{"formula": "MgSn3O4", "sg": "Amm2", "xc": "rVV10", "remark": "without LO-TO splitting", "highest Γ-point phonon frequency [1/cm]": 547}
{"formula": "GaAg2BSSe3", "sg": "P1", "case": "+2% (001) biaxial strain", "xc": "DFT-r2SCAN", "remark": "without LO-TO splitting", "highest Γ-point phonon frequency [1/cm]": 593}
{"formula": "Be4HgSe4Te", "sg": "Imm2", "xc": "DFT-r2SCAN", "remark": "without LO-TO splitting", "highest Γ-point phonon frequency [1/cm]": 561}
{"formula": "PbLi3", "sg": "Fm-3m", "case": "pressurized to 3 GPa", "xc": "DFT-HSE06", "remark": "without LO-TO splitting", "highest Γ-point phonon frequency [1/cm]": 378}
{"formula": "AlCa3N", "sg": "Pm-3m", "case": "in the Ca3GaN lattice", "xc": "DFT-HSE06", "remark": "without LO-TO splitting", "highest Γ-point phonon frequency [1/cm]": 303}
{"formula": "CoZn2MnSe4", "sg": "P-42m", "xc": "HSE03", "remark": "without LO-TO splitting", "highest Γ-point phonon frequency [1/cm]": 259}
{"formula": "half-Heusler PtHfGe", "xc": "DFT (LDA)", "remark": "without LO-TO splitting", "highest Γ-point phonon frequency [1/cm]": 187}
{"formula": "Ru3WSi4", "sg": "R3", "case": "[11-20], [1-100] shear strain component = +2.25%", "xc": "DFT-PBEsol", "remark": "without LO-TO splitting", "highest Γ-point phonon frequency [1/cm]": 443}
{"formula": "SnAg2MgSe4", "sg": "I-42m", "case": "-0.5% (100) biaxial strain", "xc": "SevenNet-l3i5+D3(BJ) (machine-learned potential)", "remark": "without LO-TO splitting", "highest Γ-point phonon frequency [1/cm]": 278}
{"formula": "L12 trititanium aluminide", "xc": "DFT-PBEsol", "remark": "without LO-TO splitting", "highest Γ-point phonon frequency [1/cm]": 303}
{"formula": "AlGaIn2P3Sb", "sg": "Cm", "case": "+1% (001) biaxial strain", "xc": "DFT-HSE06", "remark": "without LO-TO splitting", "highest Γ-point phonon frequency [1/cm]": 381}
{"formula": "SAt", "sg": "P-1", "xc": "PET-MAD-S 1.6+D3(BJ) (machine-learned potential)", "remark": "without LO-TO splitting", "highest Γ-point phonon frequency [1/cm]": 447}
{"formula": "In5Ba", "sg": "P6/mmm", "xc": "PET-OMat-S (machine-learned potential)", "remark": "without LO-TO splitting", "highest Γ-point phonon frequency [1/cm]": 119}
{"formula": "InGa4P3Sb2", "sg": "R3m", "case": "+1.5% biaxial strain in the (0001) plane", "xc": "DFT-r2SCAN", "remark": "without LO-TO splitting", "highest Γ-point phonon frequency [1/cm]": 356}
{"formula": "AlSc6N7", "sg": "Immm", "xc": "PET-OMAD-S (machine-learned potential)", "remark": "without LO-TO splitting", "highest Γ-point phonon frequency [1/cm]": 695}
{"formula": "cubic ZrO2", "sg": "Fm-3m", "xc": "GAM", "remark": "without LO-TO splitting", "highest Γ-point phonon frequency [1/cm]": 540, "measured": "ZrO2 (monoclinic, P21/c): highest zone-centre phonon = 757 cm⁻¹ (highest Raman-active mode, Raman spectroscopy)"}
{"formula": "Ac2Cs2SeS3", "sg": "Pm", "case": "+1.6% uniaxial deformation along [100], cell otherwise fixed", "xc": "DFT-PBEsol", "remark": "without LO-TO splitting", "highest Γ-point phonon frequency [1/cm]": 226}
{"formula": "Nb2Hf2CN3", "sg": "Pmmm", "xc": "PET-MAD-S 1.6 (machine-learned potential)", "remark": "without LO-TO splitting", "highest Γ-point phonon frequency [1/cm]": 642}
{"formula": "CdBeSi2P4", "sg": "I-4", "xc": "DFT-r2SCAN", "remark": "without LO-TO splitting", "highest Γ-point phonon frequency [1/cm]": 519}
{"formula": "3R-WS2", "sg": "R3m", "case": "+3.6% shear strain between [11-20] and [1-100]", "xc": "r²SCAN+D3(BJ)", "remark": "without LO-TO splitting", "highest Γ-point phonon frequency [1/cm]": 439, "measured": "unstrained WS2 (P63/mmc): highest zone-centre phonon = 438.3 cm⁻¹ (powder, 300 K, infrared reflectance)"}
{"formula": "Ti2In", "sg": "P63/mmc", "xc": "DFT-r2SCAN", "remark": "without LO-TO splitting", "highest Γ-point phonon frequency [1/cm]": 275}
{"formula": "Zn3CdMg2Te6", "sg": "P3m1", "case": "ε_biax = +2.4% in the (0001) plane, all other strains zero", "xc": "DFT-r2SCAN", "remark": "without LO-TO splitting", "highest Γ-point phonon frequency [1/cm]": 273}
{"formula": "WTa", "sg": "Cmmm", "xc": "PET-OMAD-S (machine-learned potential)", "remark": "without LO-TO splitting", "highest Γ-point phonon frequency [1/cm]": 193}
{"formula": "LaLu2NO2", "sg": "P-3m1", "xc": "MACE-MPA-0 (machine-learned potential)", "remark": "without LO-TO splitting", "highest Γ-point phonon frequency [1/cm]": 504}
{"formula": "W2BiCuO8", "sg": "P1", "case": "+0.5% (001) biaxial strain", "xc": "DFT-PBEsol", "remark": "without LO-TO splitting", "highest Γ-point phonon frequency [1/cm]": 873}
{"formula": "Zr2S", "sg": "P63/mmc", "case": "-1.5% [0001] uniaxial strain", "xc": "DFT-r2SCAN", "remark": "without LO-TO splitting", "highest Γ-point phonon frequency [1/cm]": 326}
{"formula": "ordered Hf0.5Ti1.5Cu", "sg": "P4mm", "xc": "PET-OMat-S (machine-learned potential)", "remark": "without LO-TO splitting", "highest Γ-point phonon frequency [1/cm]": 292}
{"formula": "GeAs2Te4", "sg": "R-3m", "case": "-1.2% uniaxial strain along [1-100]", "xc": "DFT (LDA)", "remark": "without LO-TO splitting", "highest Γ-point phonon frequency [1/cm]": 201}
{"formula": "hcp argon", "xc": "r²SCAN+D3(BJ)", "remark": "without LO-TO splitting", "highest Γ-point phonon frequency [1/cm]": 69}
{"formula": "yttrium scandate", "sg": "R3c", "xc": "PET-OMAD-S (machine-learned potential)", "remark": "without LO-TO splitting", "highest Γ-point phonon frequency [1/cm]": 634}
{"formula": "ordered HfS0.5Se1.5", "sg": "P-1", "xc": "rVV10", "remark": "without LO-TO splitting", "highest Γ-point phonon frequency [1/cm]": 286}
{"formula": "CaMgAgY", "sg": "F-43m", "xc": "optB88-vdW", "remark": "without LO-TO splitting", "highest Γ-point phonon frequency [1/cm]": 233}